Crystal; Symmetry; System; measured; Functional; Result
NaInTe2; #140; -; volume 31.53 Å³/atom (diffraction); HSE06+D3; V/N 28.5 Å^3/atom
niobium pentaiodide; #2; r2SCAN+rVV10 optimized structure; NbI5 (phase not stated): band gap 1.0 eV; QSGW with the vertex; theoretical band gap 1.49 eV
hexagonal perovskite Ba5Ta4O15; -; -; -; PBE0; ΔH_f -3.15 eV atom⁻¹
hcp Gd; P63/mmc; -; volume 33.05 Å³/atom (106 K, diffraction); RPBE; V/N 35.4 Å^3/atom
zincospiroffite (Zn2Te3O8); -; -; -; PBE0; theoretical direct band gap 5.57 eV
cubic double perovskite strontium aluminum niobate; -; -; a = 7.779 Å (295 K, X-ray powder diffraction); r2SCANh; a-axis lattice constant 7.768 angstrom
barium manganese fluoride; #36; -; volume 15.93 Å³/atom (255 K, diffraction); vdW-DF-cx; V/N 15.8 Å^3/atom
chalcopyrite copper indium telluride; -; -; band gap 1.06 eV; r2SCAN meta-GGA; theoretical direct band gap 0.43 eV